DFT results

Al6PAs5 [R3]
functional: DFT-PBEsol
formation energy: -0.45 eV per atom

Cd2SeTe [Pmn21]
functional: DFT-r2SCAN
formation energy: -0.65 eV per atom

Ca4H3F5 [P-43m]
functional: DFT-r2SCAN
formation energy: -2.90 eV per atom

Ba3SrIr4 [Pm]
functional: DFT-PBEsol
formation energy: -0.15 eV per atom

ZnAl2SnN4 [Pm]
functional: PET-OMat-S (machine-learned potential)
formation energy: -0.66 eV per atom

Fe8Pt [I4/mmm]
functional: DFT-PBEsol
formation energy: -0.01 eV per atom

Zr6RuTe2 [P-62m]
functional: DFT-r2SCAN
formation energy: -0.67 eV per atom

Ni10HgAu [C2/m]
functional: DFT-HSE06
remark: doubtful: the cell isn't fully relaxed
formation energy: -0.05 eV per atom

Ti5GeSb2 [I4/mcm]
functional: DFT-HSE06
remark: doubtful: it includes the strain energy of another functional's geometry
formation energy: -0.68 eV per atom

HfPtGe [P-62m]
functional: DFT-r2SCAN
formation energy: -0.91 eV per atom

Co6NiAgCu4 [Cm]
functional: BLYP
remark: doubtful: it includes the strain energy of another functional's geometry
formation energy: 0.21 eV per atom

MgZn3Se2S2 [Cmm2]
functional: DFT-PBEsol
formation energy: -0.86 eV per atom

PoGa2Se4 [I4/m]
functional: DFT-r2SCAN
formation energy: -0.55 eV per atom

Ta3Nb2VN3 [Cm]
functional: DFT (LDA)
remark: doubtful: it includes the strain energy of another functional's geometry
formation energy: -1.21 eV per atom

BaSrAgSbO6 [I-4]
functional: DFT (LDA)
formation energy: -2.11 eV per atom

Ti2Mo2CN [Imm2]
functional: DFT-r2SCAN
formation energy: -0.70 eV per atom

Mg5Zn7Ge6O24 [P1]
functional: PBEsol+D3(BJ)
remark: doubtful: it includes the strain energy of another functional's geometry
formation energy: -1.87 eV per atom

Ge2Si3 [C2/c]
functional: DFT-r2SCAN
formation energy: 0.01 eV per atom

Re2SSe3 [P-1]
functional: optB88-vdW
remark: doubtful: it includes the strain energy of another functional's geometry
formation energy: -0.44 eV per atom

VCr8 [I4/mmm]
functional: DFT-PBEsol
formation energy: -0.04 eV per atom

V3Ni [Pm-3n]
functional: PET-OMat-S (machine-learned potential)
formation energy: -0.16 eV per atom

Pd3Zn2Al2 [R-3m]
functional: DFT-r2SCAN
formation energy: -0.66 eV per atom

Pd2In3 [P-3m1]
functional: DFT-PBEsol
formation energy: -0.51 eV per atom
expt.: formation enthalpy -276.2 kJ/mol (powder, 320 K, liquid-tin solution calorimetry)

Ga5PAs2Sb2 [I-4m2]
functional: DFT-HSE06
formation energy: -0.34 eV per atom